First-principles data

* ilmenite-type CaSnO3, Ga substituting for Sn, 25% Ga-doped: PBE0 calculated largest energy gap near the Fermi level 4.552 eV, total magnetic moment per cell 1 μ_B, maximum local spin moment 0.189 μ_B [experimental value: undoped CaSnO3 (R-3): band gap 4.4 eV (powder, optical absorption)]
* ordered Ge0.875Si0.125 in P21/m, Al substituting for Si, substituted fraction x = 1/4: hybrid DFT (HSE06) calculated largest energy gap near the Fermi level 0.406 eV, calculated gap between the highest occupied and lowest unoccupied levels 0.000 eV
* Ba4N2FBr in R-3m, P substituting for N, 1 in 8: DFT (PBEsol) calculated largest energy gap near the Fermi level 0.851 eV, calculated gap between the highest occupied and lowest unoccupied levels 0.851 eV
* Ga4PAsSb2 in Pmm2: M05 calculated largest energy gap near the Fermi level 1.444 eV, calculated gap between the highest occupied and lowest unoccupied levels 1.444 eV
* ordered Mg0.4Cd0.6S0.2Te0.8 in Cm, Al substituting for Cd (site 1 of 3), substituted fraction x = 1/9: hybrid DFT (HSE06) calculated largest energy gap near the Fermi level 1.940 eV, calculated gap between the highest occupied and lowest unoccupied levels 0.000 eV
* β-Cu3V2O8, Ta substituting for vanadium, substituted fraction x = 1/4: hybrid DFT (HSE06) (remark: not the ground state) calculated largest energy gap near the Fermi level 2.756 eV, calculated gap between the highest occupied and lowest unoccupied levels 2.756 eV, total magnetic moment per cell 6 μ_B, maximum local spin moment 0.750 μ_B [experimental value: undoped Cu3V2O8 (phase not stated): band gap 2.28 eV (hydrothermal sample, PVP-assisted)]
* BeAcGeH in P3m1, neutral Ge vacancy, simulation box of 36 atoms: DFT (PBEsol) calculated largest energy gap near the Fermi level 0.396 eV, calculated gap between the highest occupied and lowest unoccupied levels 0.000 eV
* Mg2Zn5STe6 in R3m, neutral Te vacancy (site 6 of 6), simulation box of 42 atoms: DFT (PBEsol) calculated largest energy gap near the Fermi level 0.654 eV, calculated gap between the highest occupied and lowest unoccupied levels 0.654 eV
* AgBGeO4 in I-4: DD-r²SCANH calculated largest energy gap near the Fermi level 4.815 eV, calculated gap between the highest occupied and lowest unoccupied levels 4.815 eV
* 6H-ZnS: TASK calculated largest energy gap near the Fermi level 3.899 eV, calculated gap between the highest occupied and lowest unoccupied levels 3.899 eV [experimental value: band gap 3.84 eV (6H)]
* Mg2SiO4 in Cmc21, Co substituting for Mg (6-fold site), 12.5% Co-doped: hybrid DFT (HSE06) calculated largest energy gap near the Fermi level 4.592 eV, calculated gap between the highest occupied and lowest unoccupied levels 4.592 eV, total magnetic moment per cell 3 μ_B, maximum local spin moment 2.640 μ_B [experimental value: undoped Mg2SiO4 (forsterite, olivine, Pnma): band gap 8.8 eV (approximate)]
* cadmium mercury sulfide (CdHg5S6) in P1, neutral Hg vacancy (site 3 of 3), simulation box of 24 atoms: HSE06+D3(BJ) calculated largest energy gap near the Fermi level 1.470 eV, calculated gap between the highest occupied and lowest unoccupied levels 0.340 eV, total magnetic moment per cell 0.000 μ_B, maximum local spin moment 0.168 μ_B
* monoclinic AlNbO4 in C2/m, Fe substituting for Al, 12.5% Fe: DFT (r2SCAN) calculated largest energy gap near the Fermi level 1.990 eV, calculated gap between the highest occupied and lowest unoccupied levels 1.990 eV
* 15R-SiC in R3m, Sn substituting for Si (site 3 of 5), 1 in 20: DFT (PBEsol) calculated largest energy gap near the Fermi level 1.691 eV, calculated gap between the highest occupied and lowest unoccupied levels 1.691 eV [experimental value: undoped SiC (15R, R3m): band gap 3.0 eV (indirect)]
* ordered In0.5Ga0.5P0.75As0.25 in P1, neutral In on the Ga site (site 4 of 4), simulation box of 32 atoms: CAM-B3LYP calculated largest energy gap near the Fermi level 3.714 eV, calculated gap between the highest occupied and lowest unoccupied levels 3.714 eV
* BeZnSi2P4 in I-4, Sb substituting for Zn, substituted fraction x = 1/4: hybrid DFT (HSE06) calculated largest energy gap near the Fermi level 0.407 eV, calculated gap between the highest occupied and lowest unoccupied levels 0.000 eV